Simulation summary

crystal, symmetry, system, theory, remark, result, measured
Ta2Mo3C2N3, P3m1, -, HISS, doubtful, density of states N(E) averaged over approximately E_F ± 0.4 eV 0.163 states/eV per atom, -
TiRhCu, I4mm, -, AM05, doubtful: it includes the strain energy of another functional's geometry, formation energy from the elements -0.46 eV/atom, -
Ni2AuAgSn4(010), C2/m, 10.2 Å thick, r2SCAN+rVV10, -, density of states N(E) averaged over approximately E_F ± 0.2 eV 0.561 states/eV per atom, -
Na6MgSn2, C2/m, -, r2SCAN meta-GGA, -, min. internuclear distance 2.746 angstrom, -
CaMgGa2, Fm-3m, -, PET-OMAD-S (machine-learned potential), -, VRH shear modulus G 18.82 GPa; Hill-averaged Young's modulus 49.29 GPa; elastic constant C11 57.18 GPa; elastic constant C12 36.14 GPa; elastic constant C44 27.77 GPa; Poisson's ratio (Voigt–Reuss–Hill average) 0.310, -
Mo3VSe3Te5, P3m1, "neutral V-on-Mo antisite (site 2 of 3), 36-atom cell", rVV10, -, mean outward displacement of first-shell atoms from the defect site -0.050 angstrom; largest atomic shift in the host crystal 0.081 angstrom, -
Pt4S5Te3, Pm, -, rVV10, -, density of states N(E) averaged over approximately E_F ± 0.4 eV 0.311 states/eV per atom, -
InAlPSb, R3m, "neutral In antisite on the Al site (next to 3 P and 1 Sb), supercell size: 32 atoms, reference: pure elements", r2SCAN meta-GGA, -, ΔE_f 0.08 eV, -
FeGaGe, Fddd, "Al substituting for Ge, substituted fraction x = 1/12", DFT (PBEsol), -, substitutional energy -0.34 eV, -
Nb5As4, I4/m, "Ta substituting for Nb (12-fold site), substituted fraction x = 1/15", r2SCAN meta-GGA, -, density of states N(E) averaged over approximately E_F ± 0.4 eV 0.402 states/eV per atom, -
Cs2Rb2OAt2(100), I4/mmm, 14.2 Å thick, DFT-LDA, doubtful: it includes the strain energy of another functional's geometry, specific surface energy 0.23 J m⁻², -
Cd3SnSe4, I-42m, "(100) surface, 6.2 Å film", N12, -, ionization energy 5.40 eV, -
Ti2W2AlC3, P-6m2, "N substituting for C (next to 6 Ti), dopant: N, 5.56%", HSEsol, -, density of states N(E) averaged over approximately E_F ± 0.4 eV 0.408 states/eV per atom, -
Ba2CoVO6, Fm-3m, -, WC, "doubtful: the run may have ended in a false, metastable or unconverged electronic or spin state", density of states N(E) averaged over approximately E_F ± 0.4 eV 0.456 states/eV per atom; spin polarization P close to the Fermi level -39.04 %; maximum spin magnetic moment on a single atom 2.342 Bohr magnetons, -
WRh3, I4/mmm, -, MACE-MPA-0 (machine-learned potential), -, volume per atom 14.6 Å3/atom, WRh3 (P63/mmc): volume 14.00 Å³/atom (diffraction)
alpha-CaF2, -, "Zr substituting for Ca, substituted fraction x = 1/8", TM, doubtful: it includes the strain energy of another functional's geometry, substitutional energy 4.05 eV, -
CdAl2Te4, P-42m, "Ge substituting for Al, substituted fraction x = 1/8", r2SCAN meta-GGA, "doubtful: the moment doesn't fit the electron count, so bands are partly filled on this k-mesh", net magnetic moment of the simulation cell (spin only) 0.500 Bohr magnetons; maximum spin magnetic moment on a single atom 0.057 Bohr magnetons, -
MgYPd5P2, P4/mmm, "neutral Mg vacancy, 36-atom cell, from the pure elements", TM, doubtful: it includes the strain energy of another functional's geometry, ΔE_f 3.20 eV, -
SrMg2InSn, I4mm, "La substituting for Sr, substituted fraction x = 1/9", r2SCAN meta-GGA, -, density of states N(E) averaged over approximately E_F ± 0.4 eV 0.278 states/eV per atom, -
K2MgCl2I2, I4/mmm, "S substituting for Cl, substituted fraction x = 1/10", HSE06 hybrid DFT, -, calculated largest eigenvalue gap in the neighborhood of the Fermi level 2.829 eV; calculated E_gap (HOMO-LUMO) 1.714 eV; net magnetic moment of the simulation cell (spin only) 1 Bohr magnetons; maximum spin magnetic moment on a single atom 0.607 Bohr magnetons, -
PbCO2Cl, C2/m, "P substituting for C, substituted fraction x = 1/8", r2SCAN+rVV10, doubtful: it includes the strain energy of another functional's geometry, substitutional energy 0.16 eV, -
TiMo8(010), C2/m, 8.8 Å thick, HSE06 hybrid DFT, -, calculated bandgap energy 0.00 eV, -
thortveitite-type In2Ge2O7, -, -, GW (G0W0@HSE06), -, calculated largest eigenvalue gap in the neighborhood of the Fermi level 4.544 eV; calculated E_gap (HOMO-LUMO) 4.544 eV, band gap 4.43 eV
YPd2Ga(110), Pnma, 7.6 Å thick, r2SCAN meta-GGA, -, vacuum work function 3.94 eV, -
SrRuTeO6, P312, "neutral Te interstitial, 27 atoms/cell", HSE06 hybrid DFT, -, largest atomic shift in the host crystal 0.437 angstrom, -
Sn5S6, C2/m, -, HISS, -, calculated direct band gap 1.164 eV, -
Mg2CdZn5O8, P3m1, "neutral Zn-on-Mg antisite (site 1 of 2), 48-atom cell, from the pure elements", HSE06 hybrid DFT, -, ΔE_f 2.30 eV, -
SrZn4Ge3, P4/mmm, "neutral Zn interstitial, 32-atom cell, from the pure elements", r2SCAN+SOC, doubtful: it includes the strain energy of another functional's geometry, ΔE_f 1.51 eV, -
VSe2, -, "neutral vanadium antisite on the Se site in a sheet, V-rich environment, 36 atoms per supercell", PET-OMat-S (machine-learned potential), -, ΔE_f 1.73 eV, -
NbRuP(001), Pnma, 14.3 Å thick, HSEsol, -, density of states N(E) averaged over approximately E_F ± 0.2 eV 0.308 states/eV per atom, -
In2Sb2Se3Te3, P1, "two-dimensional (2D) nanosheet, 2-layer-thick film", HISS, -, density of states N(E) averaged over approximately E_F ± 0.2 eV 0.178 states/eV per atom, -
Mg3MoN4, C2/m, "neutral N-site vacancy (site 2 of 3), supercell size: 48 atoms, reference: pure elements", PET-OMat-S (machine-learned potential), -, ΔE_f 2.79 eV, -